{"compound": "BiO(IO3)", "space_group": "Pca21, no. 29", "system": "based on the r²SCAN-rVV10 crystal structure", "method": "LC-ωPBE", "theoretical smallest direct gap [eV]": 8.79}
{"compound": "KYbSiS4", "space_group": "P21, no. 4", "method": "SCAN", "theoretical smallest direct gap [eV]": 0.37}
{"compound": "Ca2CuO3", "space_group": "Immm, no. 71", "method": "r²SCANh", "theoretical smallest direct gap [eV]": 2.88}
{"compound": "Cs3Cu2I5", "space_group": "Pnma, no. 62", "method": "r²SCAN0", "theoretical smallest direct gap [eV]": 4.78, "measured": "optical gap 4.1 eV (300 K, lowest peak of the photoluminescence excitation spectrum)"}
{"compound": "wolframite InTaO4", "space_group": "P2/c, no. 13", "system": "geometry optimized with r2SCAN", "method": "G0W0@r²SCAN", "theoretical smallest direct gap [eV]": 5.91}
{"compound": "orthorhombic SrPbO3", "space_group": "Pnma", "system": "on the r2SCAN structure", "method": "LAK", "theoretical smallest direct gap [eV]": 1.11, "measured": "band gap 1.76 eV (optical)"}
{"compound": "Na2Ga2GeS6", "space_group": "Fdd2, no. 43", "system": "geometry optimized with r2SCAN", "method": "LC-ωPBE", "theoretical smallest direct gap [eV]": 8.94, "measured": "band gap 3.1 eV"}
{"compound": "Mg10Si3O14(OH)4", "space_group": "Pnn2, no. 34", "method": "HSE06+D3", "theoretical smallest direct gap [eV]": 7.41}
{"compound": "chalcopyrite MgSiP2", "system": "geometry optimized with r2SCAN", "method": "QSGW", "theoretical smallest direct gap [eV]": 2.65, "measured": "band gap 2.34 eV (chalcopyrite, UV-vis-NIR transmittance)"}
{"compound": "In4(P2S6)3", "space_group": "P21/c, no. 14", "method": "HSE06+D3", "theoretical smallest direct gap [eV]": 2.79}
{"compound": "Tl2TeBr6", "space_group": "P4/mnc", "method": "HSE06 hybrid DFT", "theoretical smallest direct gap [eV]": 3.04, "measured": "optical gap 2.06 eV (optical)"}
{"compound": "PbCuAsS3", "space_group": "Pmn21, no. 31", "method": "HSE06, corrected for spin-orbit coupling", "theoretical smallest direct gap [eV]": 1.34, "measured": "band gap 1.31 eV (orthorhombic)"}
{"compound": "HgF", "space_group": "I4/mmm, no. 139", "method": "r2SCAN meta-GGA", "theoretical smallest direct gap [eV]": 2.81}
{"compound": "BeSO4", "space_group": "I-4, no. 82", "method": "r²SCAN+D3", "theoretical smallest direct gap [eV]": 8.22}
{"compound": "SrSeO4", "space_group": "P21/c, no. 14", "system": "geometry optimized with r2SCAN", "method": "PBE0", "theoretical smallest direct gap [eV]": 6.74}
{"compound": "orthorhombic perovskite SrHfO3", "space_group": "Pnma, no. 62", "system": "geometry optimized with r2SCAN", "method": "HSE06 hybrid DFT", "theoretical smallest direct gap [eV]": 5.86, "measured": "SrHfO3 (Pnma): band gap 6.1 eV (film, spectroscopic ellipsometry)"}
{"compound": "Mg2Si", "space_group": "Fm-3m", "method": "HSE06+D3", "theoretical smallest direct gap [eV]": 2.75, "measured": "smallest direct gap 2.1 eV (fluorite, Γ15 to Γ1 transition, from optical spectra)"}
{"compound": "natalyite (NaVSi2O6)", "method": "r²SCAN0", "theoretical smallest direct gap [eV]": 4.78}
{"compound": "stannite-type Cu2ZnSnSe4", "method": "HSEsol", "theoretical smallest direct gap [eV]": 0.68, "measured": "Cu2ZnSnSe4 (tetragonal, I-4): band gap 1.0 eV"}
{"compound": "chalcopyrite AgAlTe2", "method": "HSE06+D3", "theoretical smallest direct gap [eV]": 2.31, "measured": "band gap 2.27 eV (chalcopyrite, 300 K)"}
{"compound": "scheelite-type CaMoO4", "space_group": "I41/a, no. 88", "system": "geometry optimized with r2SCAN", "method": "CAM-B3LYP", "theoretical smallest direct gap [eV]": 8.09, "measured": "band gap 4.5 eV (tetragonal scheelite, single crystal, optical absorption)"}
{"compound": "1T-PtS2", "space_group": "P-3m1, no. 164", "system": "based on the r²SCAN-rVV10 crystal structure", "method": "DD-RSH-CAM with spin-orbit coupling", "theoretical smallest direct gap [eV]": 1.55}
{"compound": "CaCl2-type CaBr2", "space_group": "Pnnm, no. 58", "method": "BLYP", "theoretical smallest direct gap [eV]": 4.36}
{"compound": "TlHgCl3", "space_group": "Pnma", "system": "on the r2SCAN+rVV10 structure", "method": "HLE17", "theoretical smallest direct gap [eV]": 3.00, "measured": "band gap 2.74 eV (single crystal, 292 K, optical absorption edge)"}
{"compound": "CdIn2S4", "space_group": "Fd-3m, no. 227", "system": "geometry optimized with r2SCAN", "method": "G0W0@PBE", "theoretical smallest direct gap [eV]": 2.20, "measured": "smallest direct gap 2.62 eV (spinel, 300 K, allowed transition, optical)"}
{"compound": "KH3Se2O6", "space_group": "Pbcn", "method": "HSEsol", "theoretical smallest direct gap [eV]": 6.33, "measured": "optical gap 4.88 eV (single crystal, 293 K, optical absorption edge)"}
{"compound": "Cs3Sb2Br9", "space_group": "P-3m1", "method": "BLYP", "theoretical smallest direct gap [eV]": 2.20, "measured": "band gap 2.36 eV (trigonal)"}
{"compound": "NaGe3P3", "space_group": "Pmc21, no. 26", "method": "PBE0", "theoretical smallest direct gap [eV]": 2.74}
{"compound": "ZnO", "method": "HSE06+D3", "theoretical smallest direct gap [eV]": 2.56, "measured": "band gap 3.37 eV (powder, 10 K, photoluminescence)"}
{"compound": "K2WO4", "space_group": "C2/m, no. 12", "method": "revPBE", "theoretical smallest direct gap [eV]": 4.73}
{"compound": "LiGaS2", "space_group": "Pna21, no. 33", "system": "geometry optimized with r2SCAN", "method": "HSE06 with spin-orbit coupling", "theoretical smallest direct gap [eV]": 4.23, "measured": "band gap 4.15 eV (orthorhombic Pna21, single crystal, optical absorption)"}
{"compound": "wurtzite MgTe", "system": "based on the r²SCAN-rVV10 crystal structure", "method": "LC-ωPBE", "theoretical smallest direct gap [eV]": 7.91, "measured": "band gap 3.49 eV (β, wurtzite, direct)"}